{"compound": "CuPS", "space_group": "Pnma, No. 62", "method": "optB88-vdW", "density of electronic states g(E) within roughly 0.4 eV on either side of the Fermi level [states/eV per atom]": 0.091}
{"compound": "zirconium chromium aluminum carbide Zr3CrAl2C2", "space_group": "P3m1, No. 156", "system": "Fe_Cr, 1 in 4", "method": "r2SCAN meta-GGA", "substitution energy E_sub [eV]": 0.56}
{"compound": "Ca2Sc3Se6", "space_group": "C2/m", "method": "DFT-LDA", "volume [Å3/atom]": 22.8}
{"compound": "AuAg5Zn6", "space_group": "P-1", "method": "rev-vdW-DF2", "remark": "doubtful: the k-mesh, or the interpolation on it, may be too coarse", "density of electronic states g(E) within roughly 0.4 eV on either side of the Fermi level [states/eV per atom]": 0.232}
{"compound": "Sr3Ta4O12", "space_group": "Im-3", "method": "DFT-LDA", "remark": "doubtful", "density of electronic states g(E) within roughly 0.4 eV on either side of the Fermi level [states/eV per atom]": 0.156}
{"compound": "neptunium selenide Np2Se5", "space_group": "P42/nmc, No. 137", "system": "(001) slab, 10.3 Å film", "method": "HSE06 hybrid DFT", "calculated band-gap energy [eV]": 0.00}
{"compound": "CdHg4Se3Te2", "space_group": "Imm2", "method": "DFT-LDA", "remark": "doubtful: it includes the strain energy of another functional's geometry", "ΔE_f [eV atom⁻¹]": -0.17}
{"compound": "PdTaF6", "space_group": "C2/m", "method": "HSE06+D3(BJ)", "remark": "doubtful: it includes the strain energy of another functional's geometry", "ΔE_f [eV atom⁻¹]": -2.52}
{"compound": "intermetallic Mg4Pt5Cu", "space_group": "P4/mmm, No. 123", "system": "(110) slab, 8.3 Å film", "method": "r2SCAN meta-GGA", "average nearest-neighbor distance [Å]": 2.645, "film thickness t from the outermost nuclear positions [Å]": 6.664, "minimum interatomic distance [Å]": 2.538}
{"compound": "cadmium mercury zinc selenide CdHg2Zn2Se5", "space_group": "Imm2, No. 44", "method": "Stillinger-Weber (force field)", "remark": "without LO-TO splitting", "highest Γ-point phonon frequency [1/cm]": 319}
{"compound": "intermetallic V5Cr3", "system": "(110) thin film, about 8 Å thick", "method": "HSE06 hybrid DFT", "calculated band-gap energy [eV]": 0.00}
{"compound": "α-lithium oxide", "system": "Cd_Li, 2.5% Cd", "method": "HSE06 hybrid DFT", "calculated maximum gap around the Fermi energy [eV]": 4.081, "calculated ε(lowest unoccupied) − ε(highest occupied) [eV]": 1.131, "net spin magnetic moment per cell [μ_B]": 1, "maximum local spin moment [μ_B]": 0.126, "experiment": "undoped Li2O (Fm-3m): optical gap 6.6 eV (optical absorption)"}
{"compound": "calcium rhodium nitride CaRhN", "space_group": "P4/mmm, No. 123", "system": "C_N, 1 in 8", "method": "r2SCAN+rVV10", "substitution energy E_sub [eV]": 1.79}
{"compound": "Cs2PoAt6", "space_group": "Fm-3m, No. 225", "system": "(111) slab, 6.9 Å film", "method": "r2SCAN meta-GGA", "surface formation energy [J m⁻²]": 0.07}
{"compound": "lanthanum cobalt nitride La6Co2N", "space_group": "C2/m, No. 12", "system": "(010) slab, 3.8 Å film", "method": "WC", "WF [eV]": 1.27}
{"compound": "intermetallic TaNb5Mo6", "space_group": "Immm, No. 71", "system": "(001) slab, 13.5 Å film", "method": "vdW-DF3-opt1", "remark": "doubtful: it includes the strain energy of another functional's geometry", "surface formation energy [J m⁻²]": 2.90}